Calculated properties

* PdSc2Ge (space group Fm-3m, cubic): r2SCAN magnetization M 0.00 μ_B/atom
* CuBaTeF (space group P4/nmm, tetragonal), (102) slab: r2SCAN ionization potential 3.21 eV
* Mg2SeS (space group R-3m): r²SCANh atomic volume 18.9 Å³/atom
* CdSb2S4 (space group C2/m): Boltzmann equation in r²SCAN+rVV10 Wigner coherence term as a fraction of the total lattice thermal conductivity at room temperature (r2SCAN, Boltzmann transport) 10.86 %, mean relative spectral width of the phonon modes at room temperature from Boltzmann transport theory at the r²SCAN level 4.94 %
* cuprostibite (Cu2Sb): r2SCAN ρ_calc 8.51 g/cc, ΔE vs. competing phases 30 meV atom⁻¹, D(EF) 0.27 per eV per atom; vs experimental value: density = 8.42 g/cm³ (cuprostibite, calculated from cell, natural mineral, X-ray)
* PaK2F7 (space group C2/c, monoclinic), (10-1) slab: r2SCAN surface formation energy 0.26 J/m^2
* SrCuSe2O6 (space group C2/c, monoclinic): r²SCAN+U atomic volume 15.3 Å³/atom; vs experimental value: volume = 15.26 Å³/atom (diffraction)
* Ba4BiInO8 (space group Cmmm): HSE06 atomic volume 17.1 Å³/atom
* wolframite-type MoMnO4: HSE06, on the structure from r²SCAN+U, of the electrons alone, at long wavelengths n_HSE06 2.351, birefringence Δn calculated with HSE06 0.223; vs experimental value: MoMnO4 (C2/m): refractive index = 2.11 (mean index, strongly birefringent)
* Al2GeSe (space group Pna21): r2SCAN atomic volume 23.7 Å³/atom
* Nb2AgTe4 (space group C2/m, monoclinic): r²SCAN+rVV10 calculated electronic band gap 0.00 eV
* Ga2Fe6B (space group Fm-3m, cubic): r2SCAN maximum magnetic moment on an individual atom 2.46 μB, magnetization 1.61 T, magnitude of the spin polarization at the Fermi level 60 %, magnetic energy difference ΔE = E_other − EFM (lowest-energy other order) 126 meV per magnetic atom
* α-Ga5Fe6, (100) slab: r2SCAN surface formation energy 1.71 J/m^2
* V8O (space group I4/mmm, tetragonal): r2SCAN shear modulus 83 GPa, elastic modulus 220 GPa
* CsSH (space group I4/m, tetragonal): PBEsol, with HSE06's band energies μ(m*_DOS/m0)^(3/2) for electrons 10 cm²/(V s), mobility of electrons along the unique axis c of a uniaxial crystal 8 cm²/(V s)
* SnCoTh (space group P-62m, hexagonal): r²SCAN+rVV10 magnetization M 0.00 μ_B/atom
* LiPd6Te (space group I4/mmm): PBEsol phonon-limited resistivity along the most conductive direction at room temperature 9.51 μΩ cm, ρ_max/ρ_min over crystal directions 1.12, electron-phonon resistivity at 77 K in the Ziman approximation 1.84 μΩ cm, temperature coefficient of resistivity (TCR) due to electron-phonon scattering at room temperature 0.354 % per K, Drude scattering time τ at room temperature 20.4 fs, PBEsol plasma energy 4.84 eV
* ZrSbO4 (space group P-1, triclinic): r2SCAN shear modulus 55 GPa, elastic modulus 143 GPa
* antifluorite Rb2S: r2SCAN shear modulus 8 GPa, elastic modulus 20 GPa
* OsBa3O7 (space group P4/mbm, tetragonal): r2SCAN bulk modulus 83 GPa
* Cu17Ca2 (space group R-3m, rhombohedral): r2SCAN frequency of the highest optical mode at q = 0 neglecting LO–TO splitting 287 cm-1, wavenumber of the softest optical phonon 69 cm-1, in-phase vibration frequency of Ca and its periodic replicas 174.6 cm-1
* Sc6Fe2In (space group Immm): r²SCAN, for the best-conducting or the mean polarisation (remark: above a zero of ε1 at 0.72 eV that is too damped to count) lowest plasmon energy for the electric field along the most conductive direction or averaged over directions 13.21 eV
* NpY2S3 (space group I4/mmm, tetragonal): r2SCAN formation energy from the elements -2.20 eV per atom
* Ni3In7 (space group Im-3m): Boltzmann equation in r²SCAN Wigner coherence term as a fraction of the total lattice thermal conductivity at room temperature (r2SCAN, Boltzmann transport) 11.95 %, mean relative spectral width of the phonon modes at room temperature from Boltzmann transport theory at the r²SCAN level 3.82 %
* Ba2TeO5 (space group Pnma, orthorhombic): r²SCAN+rVV10 magnetization M 0.00 μ_B/atom
* Zn2La2O5 (space group Pnma, orthorhombic): r²SCAN+rVV10 atomic volume 13.7 Å³/atom
* BeZn3S4 (space group R3m, rhombohedral): ensemble Monte Carlo (on r²SCAN's valleys corrected by HSE06) electron drift velocity reduction from E_peak to 2E_peak 21 %, maximum electron drift velocity 1.54 10⁷ cm/s, field required for 90% of maximum electron velocity 61 kV/cm, electron mobility parallel to the electric field (Monte Carlo) 410 cm²/(V s), electron peak-velocity field 85 kV/cm, electron ⟨E⟩ at 100 kV/cm 0.237 eV
* ZnMgO2 (space group P3m1, trigonal): AMSET without the carriers' screening of phonons (r²SCAN's bands fitted to HSE06's, with spin-orbit coupling) relative contribution of polar optical phonons to electron scattering in the pure crystal at 900 K 89 %, AMSET n-type PF_best/PF_worst at 900 K and the optimal doping for the best axis 1.0, peak n-type thermoelectric power factor S²σ at 900 K along the most favorable axis, from AMSET 2.8 μW/(cm K²), AMSET n-type conductivity at 900 K for n = 10¹⁹ cm⁻³ 24 S/cm, electron drift mobility μ computed using AMSET at a carrier density of 10¹⁹ cm⁻³ and 900 K 15 cm²/(V s)
* defect zincblende Si3P4, (110) slab: r2SCAN surface formation energy 0.99 J/m^2
* B2 FeCo (space group Pm-3m): r²SCAN+rVV10 formation energy from the elements -0.22 eV per atom
* Mo7Tc (space group Im-3m): isotropic Eliashberg theory in r²SCAN Tc (isotropic Migdal–Eliashberg) 7.2 K
* SnTiO4 (space group I41md, tetragonal), gap: G0W0: G₀W₀@r²SCAN calculated lowest direct QP bandgap (G0W0, before subtracting the exciton binding energy) 3.69 eV